DFT results

Q: What does PBEsol give for the (11-20) Co5Fe surface (space group P-6m2) (3.7 Å thin film) (remark: doubtful)?
A: The spin polarisation of the electronic states near the Fermi level is -67.95 %.

Task: estimate the PBE result for Sc4O3Se2S (space group C2).
Answer: S–neighbour distance averaged over the 4 closest atoms 2.568 Å and Se–neighbour distance averaged over the 4 closest atoms 2.669 Å

In the lab, LiGaO2 (Pna21) shows a band gap of 5.6 eV (powder, optical band gap).
Task: estimate the PBEsol result for lithium gallium oxide (LiGaO2) (space group I41/amd).
Answer: calculated smallest direct gap 3.744 eV

Q: What does PBE give for a neutral vacancy on the arsenic sublattice (V_As) in Ta2AsP (space group Imm2) (supercell size: 36 atoms)?
A: The average nearest-neighbor outward relaxation at the defect site is -0.018 Å and the max. displacement of host atoms is 0.051 Å.